Task: estimate the GGA-PBEsol result for a 2D sheet of WMoSe4.
Answer: calculated band gap 1.55 eV

Q: What does revTPSS give for Zr8SiCN6 in C2/m?
A: The calculated band gap is 0.00 eV.

Q: What does GGA-PBEsol give for Ta6SnSb in Pm-3?
A: The calculated band gap is 0.00 eV.

Q: What does r2SCAN meta-GGA give for a (100) slab of YSc2InN4 in I-4m2 (thickness t = 4.6 Å)?
A: The calculated band gap is 1.29 eV.

Task: estimate the HSE06@PBE result for a (110) slab of cubic double perovskite Ba2YNbO6 (thickness t = 11.9 Å).
Answer: calculated band gap 3.96 eV
Experimentally, bulk Ba2YNbO6 (Fm-3m) has a band gap of 3.8 eV (powder, diffuse reflectance).

Task: estimate the PBE0@PBE result for a 2D sheet of As2Sb2Br5ClI6.
Answer: calculated band gap 4.40 eV

Task: estimate the r2SCAN meta-GGA result for a (100) slab of PaSb2 (around 9 angstroms thick, outermost antimony swapped out for arsenic).
Answer: calculated band gap 0.26 eV

Task: estimate the HSE06@PBE result for Mg10ZnCdO12 in P-1.
Answer: calculated band gap 4.68 eV